Simulation summary

Task: estimate the the study of a defect (r²SCAN, against HSE06's band edges) result for substitutional Sc on the Sn site in SnMg2GeP4 (space group I-4).
Answer: defect's formation energy in mid-gap, under the growth that favours it 1.68 eV and defect's formation energy in mid-gap on its cheapest site, under the growth that favours it 1.68 eV

Task: estimate the HSE06 result for CdCu2GeTe3Se (space group Cm).
Answer: calculated least direct gap 0.71 eV

Q: What does HSE06 give for Mo2YCsO8 (space group P2/c)?
A: The calculated band gap is 5.03 eV.

Q: What does B3LYP give for wolframite TaInO4?
A: The energy of formation is -2.58 eV/atom.

Task: estimate the derived from r²SCAN, and from the RPA on the lowest face (on RPBE's orbitals, with r²SCAN's relaxation) result for AlRuSc (space group P-6m2).
Answer: ratio of shear modulus times atomic spacing to surface energy by the RPA 4.96

Q: What does HSE06 give for Mg7ZnAl8O8N8 (space group P1)?
A: The net moment is 0.00 μB/atom.

Q: What does r2SCAN give for La3Pt4In4 (space group Immm)?
A: The volume is 23.3 Å³/atom.

Q: What does HSE06 give for zircon-type VHoO4 (remark: 4f levels left out)?
A: The calculated band gap is 4.48 eV.
As measured, VHoO4 (I41/amd) has a band gap of 3.79 eV (optical absorption).

Q: What does r2SCAN give for a neutral Cu-site vacancy in HfCuNaSe3 (space group Pnma) (μ_Cu at the Cu-rich limit)?
A: The defect formation energy is 0.52 eV.

Task: estimate the r2SCAN result for Mo2TmLiO8 (100) (space group P2/c) (remark: 4f levels left out).
Answer: ionization energy 7.53 eV

Q: What does the RPA on parting layers (on PBEsol's orbitals, with r²SCAN+rVV10's spacing and relaxation) give for WO8P2 (space group C2/m)?
A: The exfoliation energy by the RPA is 12.3 meV/Å².

Task: estimate the HSE06 result for MnCa5O6 (space group C2/m).
Answer: energy of formation -2.80 eV/atom

Q: What does r2SCAN give for Co2GdSi2 (104) (space group I4/mmm)?
A: The surface energy is 1.83 J/m2.

Task: estimate the r2SCAN result for Ga3Fe2 (space group P-3m1) (remark: the magnetic order is undecided).
Answer: largest atomic moment 2.44 μB, magnetisation 0.00 T, size of the spin polarisation at Fermi level 0.00 % and lead of parallel spins over the best other order -2 meV per magnetic atom

Task: estimate the HSE06 result for α-GeTe (space group R3m).
Answer: calculated least direct gap 0.96 eV and calculated band gap with spin-orbit coupling 0.63 eV
Measurements on GeTe (R3m) find a band gap of 0.6 eV (distorted rock salt).

Task: estimate the r2SCAN result for Mg2ZnSeS2 (space group Cmc21).
Answer: net moment 0.00 μB/atom

Q: What does r²SCAN+rVV10 give for Ga2TlSc5 (space group I4/mcm) (remark: the magnetic order is undecided)?
A: The net moment is 0.17 μB/atom.

Q: What does HSE06 give for PtZn15O12S4 (space group Cm)?
A: The calculated band gap is 2.31 eV.

Q: What does r²SCAN+rVV10 give for Ba2SiS4 (space group P2_1/m)?
A: The energy of formation is -1.92 eV/atom.

Task: estimate the r2SCAN result for Mg2AgAl (space group Cmcm).
Answer: volume 18.8 Å³/atom

Q: What does r2SCAN give for NbGe (space group Immm)?
A: The volume is 17.7 Å³/atom.

Q: What does HSE06 give for SrCa3V12O32 (space group C2/m)?
A: The volume is 13.6 Å³/atom.

Task: estimate the r2SCAN result for an isolated Yb solute atom in AlCo2Si2 (space group P-3m1).
Answer: heat of solution of Yb 2.27 eV, heat of solution of Yb at saturation 3.75 eV and change of volume by one atom of Yb 12.0 Å³

Q: What does r2SCAN give for the (221) surface of B2 NiAl (space group Pm-3m) (no spin)?
A: The surface energy is 2.11 J/m2.